compound; space group; system; functional; remark; maximum zone-center phonon frequency (no LO-TO splitting) [1/cm]; observed
KRb3Sr4Bi4; I4mm; +3.6% biaxial strain in the (001) plane; SevenNet-0+D3(BJ) (machine-learned potential); "doubtful: it relaxed to a cell whose proportions differ from the given one's by over 8%; without LO-TO splitting"; 104; -
RuPtCuAl; F-43m, No. 216; -; DFT (r2SCAN); without LO-TO splitting; 307; -
TaRuPt4; F-43m; -; HISS; without LO-TO splitting; 315; -
silicon monophosphide (SiP); R-3m, No. 166; at 1.5 gigapascals; DFT-LDA; without LO-TO splitting; 564; SiP (Cmc21) at ambient pressure: highest zone-centre phonon = 554 cm⁻¹ (polarised Raman)
PdNi2InSb; P3m1, No. 156; -; DFT (PBEsol); without LO-TO splitting; 275; -
lead zirconate titanate 50/50 (Pb2ZrTiO6); Cm, No. 8; biaxial ε∥ = -3%, (010) plane; hybrid DFT (HSE06); without LO-TO splitting; 803; -
K2TeBr4I2; I4/m, No. 87; biaxial ε∥ = +1.5%, (001) plane; DFT (r2SCAN); without LO-TO splitting; 175; -
NiAu2Zn; Fm-3m, No. 225; -; hybrid DFT (HSE06); without LO-TO splitting; 180; -